DFT results

In₇GaP₆As₂ [#156]
functional: HSE
theoretical largest gap near E_F: 0.702 eV
theoretical energy gap between occupied and unoccupied states: 0.702 eV

Mg₄Zn₄S₇Se [#156]
functional: PBEsol0
theoretical largest gap near E_F: 3.757 eV
theoretical energy gap between occupied and unoccupied states: 3.757 eV

SrInGeH [#156], neutral vacancy on the strontium sublattice (V_Sr), 36-atom cell
functional: r²SCAN
remark: doubtful: the moment doesn't fit the electron count, so bands are partly filled on this k-mesh
theoretical largest gap near E_F: 0.819 eV
theoretical energy gap between occupied and unoccupied states: 0.000 eV

Cu₂HgSiS₄ [#31]
functional: HSEsol
theoretical largest gap near E_F: 1.729 eV
theoretical energy gap between occupied and unoccupied states: 1.729 eV

tetragonal ADA (H₆AsNO₄), phosphorus atom occupying a nitrogen lattice site (P_N), 1 in 4
functional: HSE
theoretical largest gap near E_F: 6.145 eV
theoretical energy gap between occupied and unoccupied states: 6.145 eV

magnesium carbodiimide [#62], sulfur atom occupying a nitrogen lattice site (S_N) (site 2 of 2), 1 in 16
functional: PBE0
theoretical largest gap near E_F: 3.144 eV
theoretical energy gap between occupied and unoccupied states: 3.144 eV
total spin magnetic moment of the cell: 1 Bohr magnetons
largest local spin magnetic moment μ_spin: 0.159 Bohr magnetons

Ba₃MgTaNbO₉ [#156], neutral vacancy on the barium sublattice (V_Ba) (site 1 of 3), 30-atom cell
functional: HSE
theoretical largest gap near E_F: 3.366 eV
theoretical energy gap between occupied and unoccupied states: 0.000 eV
total spin magnetic moment of the cell: 2 Bohr magnetons
largest local spin magnetic moment μ_spin: 0.537 Bohr magnetons

GeO2 [Pna21], neutral H interstitial, 24-atom cell
functional: LDA
theoretical largest gap near E_F: 3.244 eV
theoretical energy gap between occupied and unoccupied states: 0.000 eV
experimental value: undoped GeO2 (rutile, P42/mnm): band gap 4.68 eV (10 K, optical absorption)

In₃AlN₄ [#6], titanium atom occupying an aluminum lattice site (Ti_Al) (site 1 of 2), 1 in 4
functional: HSE
remark: doubtful: the k-mesh, or the interpolation on it, may be too coarse
theoretical largest gap near E_F: 1.131 eV
theoretical energy gap between occupied and unoccupied states: 0.000 eV

Cd4Zn3SeTe6 [R3m]
functional: HSE
theoretical largest gap near E_F: 1.389 eV
theoretical energy gap between occupied and unoccupied states: 1.389 eV

InGa₃Te₄ [#186], aluminum atom occupying a gallium lattice site (Al_Ga) (site 3 of 3), 1 in 18
functional: DD-r2SCANH
theoretical largest gap near E_F: 1.089 eV
theoretical energy gap between occupied and unoccupied states: 1.089 eV

PbCd₇S₈ [#38]
functional: r²SCAN
theoretical largest gap near E_F: 0.952 eV
theoretical energy gap between occupied and unoccupied states: 0.952 eV

manganese monoselenide [#119]
functional: DSH
theoretical largest gap near E_F: 3.543 eV
theoretical energy gap between occupied and unoccupied states: 3.543 eV
largest local spin magnetic moment μ_spin: 4.629 Bohr magnetons
experimental value: MnSe (NaCl type, Fm-3m): band gap 2.5 eV

CaTi2O4-type magnesium aluminium oxide, antimony atom occupying an aluminum lattice site (Sb_Al), 1 in 12
functional: HSE
theoretical largest gap near E_F: 3.873 eV
theoretical energy gap between occupied and unoccupied states: 3.873 eV

RbGaH2 [Pnma], Sr substituting for Rb, 1 in 16
functional: LDA
theoretical largest gap near E_F: 1.151 eV
theoretical energy gap between occupied and unoccupied states: 0.000 eV

Ga₅AlP₅As [#1], sulfur atom occupying a phosphorus lattice site (S_P) (site 4 of 5), 1 in 10
functional: r²SCAN
theoretical largest gap near E_F: 0.204 eV
theoretical energy gap between occupied and unoccupied states: 0.000 eV